Computed values

When Ga5AlP5As (space group No. 156) is calculated with r2SCAN, the mean atomic volume is 20.7 A^3/atom.

We ran r2SCAN on Mg2SeTe (space group No. 8) (Cm-ordered) and found that its mean atomic volume is 29.8 A^3/atom.

When La2Pd4GaAl3 (space group P-4m2) is calculated with AM05, the mean atomic volume is 19.2 A^3/atom.

When Zr2AuAl (space group No. 139) is calculated with LAK, the mean atomic volume is 20.0 A^3/atom.

We ran PBEsol on rorisite (CaFCl) (space group P4/nmm) (+2.4% biaxial strain in the (001) plane) and found that its mean atomic volume is 17.0 A^3/atom. In experiments on unstrained CaFCl (P4/nmm), the volume is 17.23 Å³/atom (diffraction).

We ran vdW-DF3-opt2 on tetradymite-type Sb2SeTe2 (space group No. 166) and found that its mean atomic volume is 30.7 A^3/atom. In experiments on it, the volume is 30.32 Å³/atom (302 K, diffraction).

We ran PBEsol on Ni2In-type Mn2Sn (space group P63/mmc) (spins alternating (11-20) planes) and found that its mean atomic volume is 15.0 A^3/atom. When Mn2Sn (P63/mmc) is measured, the volume is 15.48 Å³/atom (diffraction).

We ran rVV10 on Zr3Rh2Ga4 (space group No. 174) (P = 8 GPa) and found that its mean atomic volume is 16.8 A^3/atom.

We ran HSE06 on Ca3Sc2O6 (space group No. 139) and found that its mean atomic volume is 13.8 A^3/atom.

We ran r2SCAN on Li4CdN2 (space group No. 12) (ε_biax = -1.2% in the (0001) plane) and found that its mean atomic volume is 10.7 A^3/atom.

We ran r2SCAN on Cd3BeSSe3 (space group P3m1) and found that its mean atomic volume is 25.2 A^3/atom.

When rhombohedral KNbO3 is calculated with LDA, the mean atomic volume is 12.4 A^3/atom. When KNbO3 (P4mm) is measured, the volume is 12.98 Å³/atom (diffraction).

We ran rev-vdW-DF2 on RuC4O4 (space group No. 72) and found that its mean atomic volume is 15.3 A^3/atom. Experimentally, RuC4O4 (P21/c) has a volume of 16.04 Å³/atom (diffraction).

We ran PBEsol on Gd3S2F4 (space group No. 139) (-3% strain applied along the [001] axis) and found that its mean atomic volume is 15.9 A^3/atom.

When Pb2GeO4 (space group I4/mmm) is calculated with vdW-DF-C09, the mean atomic volume is 13.8 A^3/atom.

We ran GAM on CaSiS3 (space group No. 221) and found that its mean atomic volume is 19.3 A^3/atom.

When YTaO4 (space group No. 36) is calculated with r2SCAN, the mean atomic volume is 13.2 A^3/atom. Experiment gives YTaO4 (P2/c) a volume of 12.21 Å³/atom (diffraction).

When C16H4F6P2S2 (space group No. 2) is calculated with rVV10, the mean atomic volume is 12.3 A^3/atom.

When Hf3Si3N8 (space group No. 5) (ε_biax = +1% in the (001) plane) is calculated with PBEsol, the mean atomic volume is 11.7 A^3/atom.

We ran PBEsol on PbCdSTe (space group R3m) and found that its mean atomic volume is 33.8 A^3/atom.

We ran SevenNet-l3i5 (machine-learned potential) on 4H-ZnSe (initial symmetry P63mc, configuration 2) and found that its mean atomic volume is 23.7 A^3/atom. When ZnSe (F-43m) is measured, the volume is 22.76 Å³/atom (diffraction).

We ran rigid-ion Morse (force field) on Ba4ZnO5 (space group No. 79) (remark: doubtful: it relaxed to a cell whose proportions differ from the given one's by over 8%) and found that its mean atomic volume is 18.6 A^3/atom.

We ran MS-B86bl on CoNi2Ga (space group No. 123) and found that its mean atomic volume is 11.4 A^3/atom.

When TiSnPtS6 (space group No. 146) (ε_biax = +2% in the (0001) plane) is calculated with rev-vdW-DF2, the mean atomic volume is 21.0 A^3/atom.